DFT results

* NaCl-type plutonium antimonide: LDA (VWN) total magnetic moment per atom 2.51 μ_B/atom; vs lab value: saturation moment per atom 0.34 μB (single crystal, 5 K, SQUID magnetization)
* Co1 Ir1 Sc2 in Fm3̄m, (110) facet, slab thickness = 4.4 Å: HISS total magnetic moment per atom 0.47 μ_B/atom